Simulation summary

## orthorhombic W₂Co₃PtNi₂ (No. 25)
r²SCAN+SOC results
calculated band-gap energy: 0.0 eV

## orthorhombic HfGeO₄ (No. 65), -2.4% biaxial strain in the (100) plane
HSE results
calculated band-gap energy: 3.5 eV

## Ni7AuIn4 (P-6m2)
GGA-PBEsol results
calculated band-gap energy: 0.0 eV

## orthorhombic Sr₄AgAuO₆ (No. 63), at 20 GPa
HSE results
calculated band-gap energy: 2.6 eV

## triclinic C₁₈H₄Br₄N₄S₄ (No. 2), at 2 GPa
r²SCAN+D3(BJ) results
remark: doubtful: the cell isn't fully relaxed
calculated band-gap energy: 1.3 eV

## tetragonal Pb₂SnHf₃O₉ (No. 123)
GGA-PBEsol results
calculated band-gap energy: 2.1 eV

## tetragonal Pb₂MoO₅ (No. 107)
GW (G0W0 from HSE06) results
calculated band-gap energy: 4.3 eV
measured: Pb2MoO5 (C2/m): band gap = 4.25 eV (single crystal, optical absorption edge)

## tetragonal Os₄FeGa₅ (No. 123), +0.8% biaxial strain in the (110) plane
r²SCAN results
calculated band-gap energy: 0.0 eV

## MgPb4SSe4 (I4/m)
vdW-DF-C09 results
calculated band-gap energy: 0.9 eV

## triclinic Cs₂AlGaC₄O₁₂ (No. 2), -2% uniaxial strain along [100]
HSE results
calculated band-gap energy: 6.2 eV

## Sn4Cd3PbSe2Te6 (Pm)
HSE results
calculated band-gap energy: 0.0 eV

## tetragonal Co₂NiGe (No. 123)
PBEsol+SOC results
calculated band-gap energy: 0.0 eV

## tetragonal CuBS₂ (No. 122), +1.6% biaxial strain in the (100) plane
DD-r²SCANH results
calculated band-gap energy: 2.8 eV
measured: CuBS2 (I-42d): optical gap = 3.61 eV (at an unstated temperature, by diffuse reflectance, on a powder)

## TiSn2S4Se2 (Cm), on the lattice of ZrSn2S4Se2
rev-vdW-DF2 results
remark: doubtful: the gap is so narrow that the bands may be crossed or inverted
calculated band-gap energy: 0.1 eV

## monoclinic Hf₂Sn₃Se₁₀ (No. 12), +0.75% biaxial strain in the (001) plane
vdW-DF2 results
calculated band-gap energy: 0.0 eV

## cubic Li₂MgSi (No. 216)
HSE results
calculated band-gap energy: 0.5 eV